rock-salt CaS [Fm-3m] by HSE06@PBE → calculated Eg (direct) 4.491 eV [experiment: smallest direct gap 5.34 eV (NaCl type, single crystal, 2 K, direct gap at X point)]
tetragonal CsAgMgSe2 [P-4m2, tetragonal] by LDA (remark: without LO-TO splitting) → highest optical phonon frequency at Γ 263 cm-1
trigonal PtBi2 [P-3m1, trigonal], C2/m starting geometry by SevenNet-l3i5 (machine-learned potential) → atomic volume 27.8 Å³/atom [experiment: PtBi2 (Pa-3): volume 25.09 Å³/atom (diffraction)]
L12 FePd3 [Pm-3m] by PBE (remark: without LO-TO splitting) → highest optical phonon frequency at Γ 209 cm-1
CsCl-type TiCu, starting from the CsCl-type structure by AM05 (remark: doubtful: it includes the strain energy of another functional's geometry) → ΔEf -0.02 eV atom⁻¹ [experiment: TiCu (P4/nmm): formation enthalpy -22.25 kJ/mol (calorimetry)]
trigonal TaCrN2 [P3m1, trigonal] by PBEsol → electronic density of states near the Fermi level (within about 0.2 eV) 0.471 states/eV per atom, Fermi velocity averaged over the Fermi surface 3.701 10⁵ m/s, DOS spin polarization near EF -7.26 %, largest on-site spin moment 1.460 μ_B
BaSnO2S [P4/mmm], at 2.5 GPa by PBEsol → atomic volume 17.4 Å³/atom
B20 RuSi, uniaxial ε_[001] = +1.5%, ε⊥ = 0 by PBE → mean NN distance 2.407 Å, minimum first-shell distance around Ru 2.407 Å, longest Ru–neighbour distance in the first coordination sphere 2.922 Å